DFT results

Crystal & Space group & Case & Theory & Result & observed \\
\hline
LaRhCd$_{3}$ & Pnma & spin-orbit: if heavy & isotropic Eliashberg theory in r2SCAN & superconducting transition temperature from isotropic Eliashberg theory 1.3 K & - \\
YB$_{2}$C$_{2}$ & P4/mbm & - & isotropic Eliashberg theory in r2SCAN & superconducting transition temperature from isotropic Eliashberg theory 2.7 K & superconducting temperature = 1 K (by heat capacity, on a textured polycrystal) \\
Ho4BS3 & Cmmm & - & isotropic Eliashberg theory in r2SCAN & superconducting transition temperature from isotropic Eliashberg theory 0.0 K & - \\
NbRh7 & Fm-3m & - & isotropic Eliashberg theory in PBEsol & superconducting transition temperature from isotropic Eliashberg theory 0.4 K & - \\
YCu$_{2}$ & Imma & - & isotropic Eliashberg theory in PBEsol & superconducting transition temperature from isotropic Eliashberg theory 0.1 K & - \\
Sc$_{4}$P$_{3}$Se & Cmmm & - & isotropic Eliashberg theory in r2SCAN & superconducting transition temperature from isotropic Eliashberg theory 0.0 K & - \\
TiNb$_{5}$C$_{5}$ & C2/m & - & isotropic Eliashberg theory in PBEsol & superconducting transition temperature from isotropic Eliashberg theory 0.6 K & - \\
PmZn$_{3}$ & P6$_{3}$/mmc & - & isotropic Eliashberg theory in r2SCAN & superconducting transition temperature from isotropic Eliashberg theory 2.4 K & - \\
Sc$_{3}$SeS$_{2}$ & P-3m1 & spin-orbit: if heavy & isotropic Eliashberg theory in r2SCAN & superconducting transition temperature from isotropic Eliashberg theory 7.0 K & - \\
ThOs$_{2}$Al$_{2}$B & P4/mmm & spin-orbit: if heavy & Eliashberg theory (on r2SCAN's linear response, with PBEsol's spin-orbit correction) & superconducting transition temperature from isotropic Eliashberg theory 1.2 K; anisotropic Eliashberg T$_{c}$ (r2SCAN, with any spin-orbit correction) 1.5 K; electron-phonon coupling parameter λ$_{el}$-ph 0.53; logarithmic average phonon frequency ω$_{log}$ in r2SCAN, including any spin-orbit correction 13.0 meV; Sommerfeld coefficient γ (r2SCAN, SOC-corrected where applicable) 11.36 mJ/(mol K²); defect-free London length λ$_{L}$ calculated with r2SCAN, including the spin-orbit correction if any 76 nm & - \\
Sc$_{2}$InSe & P6$_{3}$/mmc & - & isotropic Eliashberg theory in r2SCAN & superconducting transition temperature from isotropic Eliashberg theory 1.2 K & - \\
BaCd$_{4}$Ge$_{2}$ & Cmmm & - & isotropic Eliashberg theory in PBEsol & superconducting transition temperature from isotropic Eliashberg theory 0.2 K & - \\